| crystal | space group | system | theory | V/N [A^3/atom] | experiment |
|---|---|---|---|---|---|
| hcp Cd | P63/mmc | - | PET-OMat-S (machine-learned potential) | 22.7 | volume 21.59 Å³/atom (diffraction) |
| Al1 Ru2 Si1 | P4/mmm, No. 123 | superlattice, 2/2 stacking | PBEsol | 12.7 | - |
| 2H-AgInO2 | P63/mmc | - | PET-OMAD-S (machine-learned potential) | 14.7 | AgInO2 (R-3m): volume 14.63 Å³/atom (diffraction) |
| ScGaN2 | R3m | - | r²SCAN+rVV10 | 12.9 | - |
| Al | Fm-3m | - | EAM (force field) | 16.6 | volume 16.41 Å³/atom (diffraction) |
| cubic perovskite CsCaBr3 | Pm-3m | - | PBEsol | 36.0 | - |
| Lu | P63/mmc | -1% uniaxial strain along [0001] | PET-OMAD-S (machine-learned potential) | 26.9 | unstrained Lu (P63/mmc): volume 29.69 Å³/atom (diffraction) |
| C1 Hf1 Ru1 W1 | P-6m2, No. 187 | - | PBEsol | 13.6 | - |